Compound	Space group	Case	Theory	V/N [A^3/atom]	observed
zinc-blende ZnS	F4̄3m, #216	+1.6% (001) biaxial strain	Stillinger-Weber (force field)	20	unstrained ZnS (F-43m): volume 19.84 Å³/atom (diffraction)